Computed values

With HSE06@PBE, we obtain for hexagonal indium monotelluride (InTe) (P6_3/mmc) a calculated band-gap energy of 0.71 eV. As measured, InTe (P63/mmc) has a band gap of 2.1 eV (film, 1 layer, scanning tunnelling spectroscopy). Calculations on tetragonal Ti3Cu2Al2 intermetallic (I4mm) (biaxial ε∥ = -3%, (001) plane) with r2SCAN yield a mean atomic volume of 14.4 Å³ per atom. Calculations on wurtzite beryllium sulfide (P6_3mc) with PBEsol yield a mean atomic volume of 14.2 Å³ per atom. With r2SCAN, we obtain for orthorhombic vanadium tungsten molybdenum sulfide V2WMoS8 (Pmm2) (remark: doubtful) a DOS within ~0.4 eV of EF of 0.432 states/eV per atom. With MACE-MPA-0 (machine-learned potential), we obtain for rhombohedral HgZnSeTe (R3m) an enthalpy of formation of -0.34 eV atom⁻¹. Calculations on monoclinic calcium tin zinc oxide CaSnZn2O4 (C2/m) with SevenNet-l3i5 (machine-learned potential) yield a mean atomic volume of 12.8 Å³ per atom. Calculations on monoclinic Ga2In2AsSb3 (Pm) (biaxial ε∥ = -3%, (100) plane) with LDA yield a strain energy of 19.82 meV atom⁻¹ and a half-trace of the in-plane stress tensor (compression negative) of -3.762 GPa. Calculations on tetragonal zinc tin oxide ZnSnO2 (P4mm) with HSE06@PBE yield a calculated band-gap energy of 2.17 eV. Calculations on AlB3P4 (C2/m) with LAK (remark: doubtful) yield a DOS within ~0.4 eV of EF of 0.127 states/eV per atom. Calculations on trigonal Zn4Se3Te (P3m1) with LDA yield a calculated direct gap Eg,dir of 0.449 eV. With PBE, we obtain for a two-dimensional (2D) nanosheet of BiSbSeTe2 (-1.5% uniaxial strain along the shortest lattice vector) an EA of 4.29 eV. Calculations on monoclinic cadmium mercury zinc sulfide CdHgZn2S4 (Cm) (biaxially strained by -3.6% in the (010) plane, cell otherwise fixed) with PBE yield an effective mass of electrons of 0.13 m0. With r2SCAN, we obtain for CoPtAgAl (F-43m) a ⟨vF⟩ of 8.108 10⁵ m/s and a spin polarization near the Fermi level of -25.65 %. Calculations on monoclinic cadmium cobalt oxide CdCo2O3 (C2/m) (biaxial ε∥ = -1%, (001) plane) with PBE yield a maximum first-shell bond length around cadmium of 2.386 Å and an out-of-plane strain ε⊥ for the (001) orientation of 1.255 %. With PBEsol, we obtain for tetragonal barium calcium copper oxide BaCaCu4O4 (I-4m2) an enthalpy of formation of -1.38 eV atom⁻¹. Calculations on CsSnClI2 (P4/mmm) with MACE-MPA-0 (machine-learned potential) yield a min. optical phonon freq. at Γ (imag. as negative) of -80.11 cm-1. Calculations on hexagonal tungsten carbide with LDA yield a bulk modulus B0 of 423 GPa. Measurements on it find a bulk modulus of 439 GPa (hexagonal). Calculations on a two-dimensional (2D) nanosheet of Re2SSe3 with PBE yield a mean nearest-neighbour (NN) spacing of 2.459 Å, a vertical height h between the lowest and highest atoms of 3.554 Å, a unit-cell parameter a of 3.132 Å, a cell length b of 5.901 Å and an average Re-site bond length (6 nearest neighbors) of 2.520 Å. Calculations on tetragonal LaMnAsBi (I4/mmm) with PET-OMat-S (machine-learned potential) yield a G_VRH of 38.97 GPa, an aggregate Young's modulus Y (VRH) of 96.16 GPa, a c11 of 113.1 GPa, a c12 of 49.24 GPa, a c13 of 36.24 GPa and a c33 of 82.75 GPa. Calculations on monoclinic Hf5C2N3 (C2/m) with PBE yield a DOS within ~0.2 eV of EF of 0.227 states/eV per atom. With PET-OMAD-S (machine-learned potential), we obtain for monoclinic Hg4SnGeSe8 (C2) a mean atomic volume of 26.8 Å³ per atom. Calculations on Na6GeS (P-6m2) (at 1 GPa) with PBE yield a DOS within ~0.2 eV of EF of 0.269 states/eV per atom. Calculations on monoclinic vanadium niobium oxide VNbO4 (P2_1/c) with PBEsol yield a DOS within ~0.4 eV of EF of 0.443 states/eV per atom, a spin polarization near the Fermi level of 70.20 % and a maximum site-projected spin moment of 1.296 μ_B. With PBEsol, we obtain for Ti2TaMoAl12 (P4/mmm) (+3% shear strain between [110] and [001]) a DOS within ~0.4 eV of EF of 0.350 states/eV per atom, a strain energy of 4.592 meV atom⁻¹ and a stress in shear of 3.180 GPa.